{"compound": "ordered Cd0.25Zn0.75Se", "space_group": "Amm2, No. 38", "method": "PBE+D4", "calculated direct gap Eg,dir [eV]": 1.019, "experiment": "Cd0.25Zn0.75Se (alloy, F-43m): band gap = 2.46 eV (film, 15 K, photoluminescence)"}
{"compound": "I6In4Pb", "space_group": "Pbam, No. 55", "method": "HSE03", "calculated direct gap Eg,dir [eV]": 2.040}